Computed values

PET-OMat-S (machine-learned potential) gives Ta substituting for W in ThWB4 (Cmmm) (1 in 4) a substitution energy of -0.43 eV.
SevenNet-l3i5 (machine-learned potential) gives SiTe2 (I-42d) a highest zone-centre vibration of the computed cell of 378.9 cm⁻¹.
HSE06+D3(BJ) gives a sheet of Al6Te2SSe3 (remark: doubtful) an electron affinity of 3.50 eV.
GGA-PBE predicts that the neutral V_Al defect (site 2 of 2) in dhcp Al (48 atoms per supercell) has a density of states within about 0.4 eV of the Fermi level of 0.407 states/eV per atom.
GGA-PBE gives the (110) face of B1 CdO (8.5 Å thick film) a work function of 4.80 eV.
PET-OMat-S (machine-learned potential) gives Pb4Sn2SeSTe4 (Cm) (remark: doubtful: the cell and its end members may not have kept one structure) an energy of mixing from Pb2SnSeTe2 and Pb2SnSTe2 in the Cm structure of 0.700 meV/atom.
vdW-DF-cx predicts that a neutral Li interstitial in La5YO9 (Cm) (30-atom cell) (remark: doubtful: the run may have ended in a false, metastable or unconverged electronic or spin state) has a net spin moment of the cell of 0.000 μB and a largest spin moment on one atom of 0.000 μB.
EAM (force field) gives FePt4Ni3 (P-4m2) a volume of 12.7 Å³/atom.
GGA-PBEsol predicts that the (001) face of BaS2 (Cmcm) (15.0 Å thick film) has an ionization potential of 3.78 eV.
GGA-PBEsol gives Ta3Mn3Sn2 (P-6m2) a magnetic moment of 0.62 μB/atom.
SevenNet-l3i5+D3(BJ) (machine-learned potential) predicts that zinc-blende ZnSe (F-43m) has a volume of 22.7 Å³/atom. Experimentally, ZnSe (F-43m) has a volume of 22.76 Å³/atom (diffraction).
PBE+D3 predicts that ZnHgSTe (P3m1) has a calculated band gap of 0.00 eV.
r²SCAN predicts that a (001)-oriented slab of NiS (≈14 Å thick, S → Se substitution at the outermost S sites) has a work function of 4.74 eV.
GGA-PBE predicts that the (11-20) surface of AgInTe2 (R3m) (9.3 Å film) has a surface energy of 0.16 J/m2.
DFT-LDA gives NiAs-type SnCu (P63/mmc) a volume of 17.8 Å³/atom. Experiment gives it a volume of 19.33 Å³/atom (diffraction).
GGA-PBE predicts that a (11-20)-oriented slab of MoC (thickness ≈ 7 Å) has a lattice constant a of 2.824 Å, a lattice constant b of 5.046 Å, a mean distance to the nearest neighbour of 2.115 Å and a height between the outermost atoms of 5.641 Å.